Zn2NBr (Pna21): calculated and measured properties

Band gap: calculated: GGA-PBEsol 1.99 eV; vdW-DF-cx 2.16 eV; SOGGA 1.97 eV; r²SCAN 2.54 eV; DD-r2SCANH with spin-orbit coupling 3.94 eV; HSE 3.35 eV; r2SCAN+rVV10 2.49 eV; TASK 3.35 eV; HISS+SOC 3.99 eV; LDA 1.97 eV | measured: 3.28 eV